Simulation summary

r²SCAN gives ScCdPd4 (space group F-43m) (on the lattice of ScCdNi4) a lowest Γ-point phonon frequency excluding acoustic modes (imaginary reported as negative) of -81.60 1/cm.
rVV10 gives hexagonal RbKLiP (space group P6_3mc, hexagonal) (remark: doubtful: it relaxed to a cell whose proportions differ from the given one's by over 8%) a volume of 30 Å³ per atom.
AM05 gives Na2LaScSeS3 (space group Pm) a volume of 23 Å³ per atom.
r²SCAN gives tetragonal HfZr3Nb4N4 (space group I4mm, tetragonal) a density of states N(E) averaged over approximately EF ± 0.4 eV of 0.464 states/eV per atom.
r²SCAN gives Cd2HgSSe2 (space group Cmc21) an enthalpy of formation of -0.6 eV atom⁻¹.
DFT-LDA predicts that monoclinic ZrTi3N4O2 (space group Cm, monoclinic) has a directionally averaged hole effective mass (harmonic mean) of 0.350 m_e.
MACE-MPA-0 (machine-learned potential) gives cubic HfCu4Au (space group F-43m, cubic) (remark: without LO-TO splitting) a highest-frequency Γ mode without LO–TO splitting of 301 1/cm.
MACE-MPA-0 (machine-learned potential) gives tetragonal Fe3CoSn8 (space group P422, tetragonal) a volume of 19 Å³ per atom.
r²SCAN predicts that cubic Ca3GaO (space group Pm-3m, cubic) ((001)-plane biaxial strain: -0.8%) has a density of states N(E) averaged over approximately EF ± 0.2 eV of 0.653 states/eV per atom.
DD-r²SCANH gives SrCaGe2Se4 (space group P2/m) (-2.4% biaxial strain in the (001) plane) a calculated lowest direct bandgap of 2.219 eV.
GGA-PBEsol predicts that RbTlPdF3Br (space group Pm) (+1% biaxial strain in the (001) plane) has an E(ε) − E(0) of 0.579 meV atom⁻¹ and a mean in-plane stress σ∥ (positive = tensile) of 0.410 GPa.
N12-SX gives SnS2 (space group R-3m) a calculated energy band gap of 2.3 eV. In the lab, SnS2 (2H, P-3m1) shows a band gap of 2.2 eV (indirect).
PBEsol+D3(BJ)-ATM gives chalcopyrite magnesium silicon arsenide (space group I-42d, tetragonal) (pressure: 2 GPa) (remark: doubtful) a static dielectric constant of 12.
r²SCAN predicts that NbPtSi (space group P63mc) has a crystal density of 11.26 g/cm³, a mean NN distance of 2.579 Å, an a of 4.249 Å, a unit cell dimension c of 5.962 Å and a mean distance d_avg of the 14 nearest atoms from the Nb site of 2.891 Å.
HSE gives trigonal RbHgScF6 (space group P312, trigonal) a lowest Γ-point phonon frequency excluding acoustic modes (imaginary reported as negative) of 52.84 1/cm.
PET-OMAD-S (machine-learned potential) gives triclinic Mg2ScWSO5 (space group P1, triclinic) a volume of 12 Å³ per atom.
HSE gives triclinic Ba2LaRuO6 (space group P-1, triclinic) (remark: not the ground state) a volume of 16 Å³ per atom. In the lab, Ba2LaRuO6 (P-1) shows a volume of 15.59 Å³/atom (diffraction).
GGA-PBEsol predicts that orthorhombic Rh2Pt (space group Immm, orthorhombic) has a room-temperature resistivity of 6 uOhm cm.
HSE predicts that hexagonal Cs4Na2AsP (space group P-6m2, hexagonal) (remark: doubtful: it relaxed to a cell whose proportions differ from the given one's by over 8%) has a volume of 43 Å³ per atom.
optB88-vdW predicts that SrCaCl2Br2 (space group P-1) has a volume of 30 Å³ per atom.
HSE06+D3 predicts that trigonal Na2TeI6 (space group P-31m, trigonal) has a lowest Γ-point phonon frequency excluding acoustic modes (imaginary reported as negative) of 22.15 1/cm.
mBJ predicts that MgAgVO4 (space group I-4) (remark: doubtful) has a directionally averaged hole effective mass (harmonic mean) of 2.983 m_e.
SG4 predicts that tetragonal WRhCu2 (space group P4/mmm, tetragonal) (remark: without LO-TO splitting) has a highest-frequency Γ mode without LO–TO splitting of 232 1/cm.
HSE06+D3(BJ) gives rhombohedral ordered InSe0.75S0.25 (space group R3m, rhombohedral) ((0001)-plane biaxial strain: -1%) a volume of 27 Å³ per atom.